DFT results

We ran PBEsol on CoMn3Te4 [No. 164] (remark: not the ground state) and found that its V/N is 19.4 Å³/atom. We ran AM05 on trimolybdenum phosphide (Mo3P) [No. 121] (-2.25% [001] uniaxial strain) (remark: doubtful: it includes the strain energy of another functional's geometry) and found that its energy difference ΔE with respect to the unstrained lattice is 6.689 meV/atom. When SrC2N2S2 [C2/c] (-3% biaxial strain in the (001) plane, other dimensions held) is calculated with HSE06@PBE, the computed energy gap is 4.88 eV. When stannite-type CZTSe (biaxially strained by -0.8% in the (001) plane) is calculated with PBEsol, the unit-cell parameter a is 5.620 Å, the unit-cell edge length c is 11.45 Å, the crystal density is 5.761 g cm⁻³, the average nearest-neighbor distance is 2.417 Å, the shortest center-to-vertex distance in the Zn coordination polyhedron is 2.453 Å and the maximum first-shell Zn–neighbour separation r_max is 2.453 Å. Experiment gives unstrained Cu2ZnSnSe4 (stannite, I-42m) a = 5.681, c = 11.34 Å (300 K) and a density of 5.67 g/cm³ (298 K). We ran PET-OMAD-S (machine-learned potential) on Nb3NiZn [I4mm] (-0.8% uniaxial strain along [100]) and found that its V/N is 15.4 Å³/atom. When Pb2ZrSnO6 [No. 87] is calculated with SevenNet-0 (machine-learned potential) (remark: without LO-TO splitting), the highest phonon wavenumber at q = 0 (without LO–TO splitting) is 729 cm-1. We ran PBE on Sc2InAlN4 [No. 8] (at 10 GPa) and found that its maximum first-shell N–neighbour separation r_max is 2.322 Å and its relative volume change is -4.582 %. We ran PBE+D3(BJ) on AgAlOSe [No. 25] (at 2 GPa) (remark: doubtful) and found that its electronic density of states near the Fermi level (within about 0.2 eV) is 0.308 states/eV per atom. We ran r2SCAN on Nb2MoN3 [P-6m2] (-3% uniaxial strain along [1-100]) and found that its V/N is 10.3 Å³/atom. We ran PBE on Ga2Al2Sb3As [No. 5] and found that its harmonic average of the effective mass of holes over crystal directions is 0.068 m₀ and its ΔE relative to the Fmm2 configuration is -0.557 meV/atom. We ran r2SCAN on thallium monotelluride (TlTe) [No. 140] and found that its formation energy is -0.29 eV per atom. As measured, TlTe (I4/mcm) has a formation enthalpy of -45 kJ/mol (at 298 K, by electromotive force measurements). We ran PET-OMAD-S (machine-learned potential) on Ge2Bi2Te5 [No. 8] (biaxially strained by -1% in the (010) plane) and found that its V/N is 30.7 Å³/atom. When ZnCd3O4 [No. 215] (biaxially strained by +1% in the (111) plane) is calculated with LDA, the V/N is 14.6 Å³/atom. We ran LDA on boron nitride (BN) [No. 42] and found that its V/N is 8.8 Å³/atom. Experiment gives BN (F-43m) a volume of 5.91 Å³/atom (diffraction). When cubic perovskite lead metastannate is calculated with PBEsol (remark: without LO-TO splitting), the highest phonon wavenumber at q = 0 (without LO–TO splitting) is 676 cm-1. When Ag5FI4 [I4/mmm] is calculated with rev-vdW-DF2 (remark: doubtful: the gap is so narrow that the bands may be crossed or inverted), the computed smallest direct gap is 0.800 eV.